## ScCrN2 in Fd-3m
r2SCAN+rVV10 results
volume: 10 Å³/atom

## GdAl2Ge2 in P-3m1
r2SCAN meta-GGA results
volume: 21 Å³/atom

## Sr2CoNCl2 in Immm
r2SCAN+rVV10 results
volume: 20 Å³/atom

## K2LaNpO6 in Fm-3m
r2SCAN meta-GGA results
volume: 17 Å³/atom

## Li8V9O12(AsO4)7 in Pm
r2SCAN+U results
volume: 11 Å³/atom

## BaMnBiSb in I4/mmm
r2SCAN meta-GGA results
volume: 32 Å³/atom

## CrNi6Si in P4/mmm
r2SCAN meta-GGA results
volume: 11 Å³/atom

## K2Ti3F11 in Pmm2
r2SCAN+U results
volume: 17 Å³/atom

## PaOF3 in Cmcm
r2SCAN+rVV10 results
volume: 15 Å³/atom

## GdAl2 in Fd-3m
DFT (PBE) results
volume: 21 Å³/atom

## Lu3Ni2B2C3 in I4/mmm
r2SCAN meta-GGA results
volume: 12 Å³/atom

## BiCuSCl2 in Cmcm
DFT (PBE) results
volume: 23 Å³/atom
observed: volume = 21.81 Å³/atom (diffraction)

## Rb2CrF4 in P4/mmm
HSE06 hybrid DFT results
volume: 22 Å³/atom

## chromium germanium tritelluride in R-3
DFT (PBE) results
volume: 31 Å³/atom
observed: volume = 27.36 Å³/atom (270 K, diffraction)

## Ni3PtAl4 in P4/mmm
r2SCAN meta-GGA results
volume: 12 Å³/atom

## RuAuCd2H2 in P4/mmm
r2SCAN meta-GGA results
volume: 13 Å³/atom

## AsSeS in P3_121
r2SCAN meta-GGA results
volume: 30 Å³/atom

## double perovskite Ba2ZnOsO6
r2SCAN meta-GGA results
volume: 13 Å³/atom

## Mg3Mn3V2S8 in P-3m1
r2SCAN meta-GGA results
volume: 17 Å³/atom

## Li2BaHfSi2O8 in C2/m
HSE06 hybrid DFT results
volume: 13 Å³/atom

## (Se2S6)(I2) in P2/c
r2SCAN+D4 results
volume: 32 Å³/atom

## disulfur difluoride in C2
r2SCAN+D4 results
volume: 22 Å³/atom

## Cs2KSb in F-43m
r2SCAN meta-GGA results
volume: 45 Å³/atom

## Cs2KBiF6 in Fm-3m
DFT (PBE) results
volume: 23 Å³/atom
observed: volume = 21.83 Å³/atom (diffraction)

## tugarinovite (molybdenum(IV) oxide), ISPIN = 1
r2SCAN+U+rVV10 results
volume: 11 Å³/atom
observed: MoO2 (P21/c): volume = 10.83 Å³/atom (diffraction)

## layered LiCoO2 in R-3m, no spin
r2SCAN+U results
volume: 8 Å³/atom
observed: LiCoO2 (R-3m): volume = 8.06 Å³/atom (diffraction)

## Na4WFe2As4 in I-42m
r2SCAN+rVV10 results
volume: 21 Å³/atom

## alpha-magnesium silver antimonide
r2SCAN meta-GGA results
volume: 22 Å³/atom
observed: volume = 22.27 Å³/atom (diffraction)

## Rb2Mg2BiSb in P4mm
rev-vdW-DF2 results
volume: 35 Å³/atom

## antimony(V) fluoride in Cmc2_1
r2SCAN+U results
volume: 17 Å³/atom

## Sr3Ga2As4 in C2/c
HSEsol results
volume: 26 Å³/atom

## CsRbTeO3 in P-3m1
r2SCAN+rVV10 results
volume: 24 Å³/atom